DFT results

| Crystal | Space group | System | experiment | Method | Remark | Result |
|---|---|---|---|---|---|---|
| hexagonal NaNbS2 | P6_3/mmc | +1.5% biaxial strain parallel to (10-10) | unstrained NaNbS2 (P63/mmc): volume = 17.81 Å³/atom (diffraction) | PET-OMAD-S (machine-learned potential) | - | volume 17.9 Å³ per atom |
| Ta3NbS8 | Pmm2 | -1% biaxial strain in the (010) plane | - | PBE+D3(BJ) | - | energy relative to the unstrained cell 3.511 meV/atom; mean in-plane stress, positive in tension -2.768 GPa |
| hexagonal Mg3CdS4 | P-6m2 | - | - | HSE06@PBE | - | computed band gap 2.90 eV |
| monoclinic Ni3Al4 | C2/m | -2.4% strain along the [100] axis, no transverse cell relaxation | - | DFT-PBE | - | density of states within about 0.2 eV of the Fermi level 0.484 states/eV per atom |
| zincblende AlAs | - | -1.5% biaxial strain parallel to (110) | unstrained AlAs (F-43m): volume = 22.67 Å³/atom (diffraction) | DFT (LDA) | - | volume 21.9 Å³ per atom |
| BiScSb2Te6 | R3m | - | - | r²SCAN+rVV10 | doubtful: it includes the strain energy of another functional's geometry | formation energy -0.48 eV per atom |
| monoclinic Bi2Sb2Se3Te3 | Cm | under an applied pressure of 3 GPa | - | PET-MAD-S 1.6+D3(BJ) (machine-learned potential) | without LO-TO splitting | highest zone-center phonon 198 cm⁻¹ |
| Zn2SeTe | R3m | - | ZnSe0.5Te0.5 (alloy, F-43m): band gap = 2.12 eV | WC | - | computed band gap 0.54 eV |
| rhombohedral TiSi3O8 | R3m | +2.25% [0001]/[1-100] shear strain | - | DFT (LDA) | - | computed smallest direct gap 4.396 eV |
| monoclinic RuRhCo2 | Cm | +2% biaxial strain parallel to (010) | - | TPSS | - | density of states within about 0.2 eV of the Fermi level 1.328 states/eV per atom; mean Fermi velocity 2.678 10⁵ m/s; spin polarisation near the Fermi level -4.51 %; largest spin moment on one atom 1.566 μB |
| WS2 | P63/mmc | +2% biaxial strain in the (0001) plane | unstrained WS2 (P63/mmc): volume = 17.68 Å³/atom (diffraction) | r²SCAN+D3(BJ)-ATM | - | volume 18.8 Å³ per atom |
| rhombohedral IrCo3Si4 | R3 | - | - | GFN1-xTB (tight binding) | without LO-TO splitting | highest zone-center phonon 386 cm⁻¹ |
| tetragonal MgZnO2 | P-4m2 | +1.5% biaxial strain parallel to (001) | - | DFT (r2SCAN) | - | static dielectric constant 7.1 |
| orthorhombic Al3PAs2 | Imm2 | uniaxially strained by -1% along [010] | - | GFN1-xTB (tight binding) | - | energy relative to the unstrained cell 0.603 meV/atom; uniaxial stress, positive in tension -0.906 GPa |
| hexagonal WMoS4 | P-6m2 | under an applied pressure of 1.5 GPa | - | PBE+D3(BJ) | - | static dielectric constant 12.7 |
| cubic Sc3BSn | Pm-3m | - | - | DFT (LDA) | - | bulk modulus 93 GPa |
| trigonal SrZnSe2 | P3m1 | under an applied pressure of 0.5 GPa | - | HSE06@PBE | - | computed smallest direct gap 1.896 eV |
| orthorhombic FeCr3C4 | Pmmm | - | - | PET-OMat-S (machine-learned potential) | - | volume 8.4 Å³ per atom |
| TlCu4Se3 | P4/mmm | - | - | revPBE | - | volume 20.7 Å³ per atom |
| tetragonal CsPbICl2 | P4/mmm | - | - | DFT-PBEsol | - | volume 40.2 Å³ per atom |
| trigonal Mg3Zn5O8 | P3m1 | uniaxially strained by +2% along [1-100] | - | DFT-PBE | - | computed band gap 1.30 eV |
| monoclinic Zn2Sn2P3As | C2 | +1% biaxial strain parallel to (010) | - | GLLB-SC | - | computed smallest direct gap 1.183 eV |
| orthorhombic WTiO4 | Cmmm | +1.2% [100]/[010] shear strain | - | PET-OMAD-S (machine-learned potential) | - | energy relative to the unstrained cell 0.084 meV/atom; shear stress 0.349 GPa |
| orthorhombic La2YTaO7 | Cmmm | under an applied pressure of 7.5 GPa | - | SCAN | - | volume 13.9 Å³ per atom |